Calculated properties

* LiCuSc2S4 (I-42m), on the lattice of LiCuSc2Se4: DFT-PBEsol (remark: without LO-TO splitting) highest phonon wavenumber at q = 0 (without LO–TO splitting) 300 1/cm
* indium niobate (Pnc2), -1.2% biaxial strain in the (001) plane: DFT-PBEsol (remark: without LO-TO splitting) highest phonon wavenumber at q = 0 (without LO–TO splitting) 829 1/cm; vs observed: unstrained InNbO4 (P2/c): highest zone-centre phonon = 817 cm⁻¹ (powder, Raman spectroscopy)
* B5N2PAs2 (Cm): HISS+SOC electron effective mass m* 0.45 m0
* SrAuZn2Ge (I4mm), on the lattice of CaAuZn2Ge: WC theoretical bandgap 0.0 eV
* Ba2CaO3 (Immm), on the lattice of Ba2SrO3: DFT-HSE06 theoretical bandgap 3.6 eV
* La2CuOsSi6 (Amm2): HSE03 mean atomic volume 18 Å³/atom
* ordered Ta0.5Nb0.5As0.5P0.5 (Pc), +1.5% biaxial strain in the (010) plane, other dimensions held: DFT-PBEsol strain-induced change in total energy 10.71 meV atom⁻¹, mean biaxial stress (tension positive) 6.750 GPa
* Cd3Zn3S2Se4 (P3m1), -0.8% uniaxial strain along [1-100]: DFT-HSE06 (remark: without LO-TO splitting) highest phonon wavenumber at q = 0 (without LO–TO splitting) 320 1/cm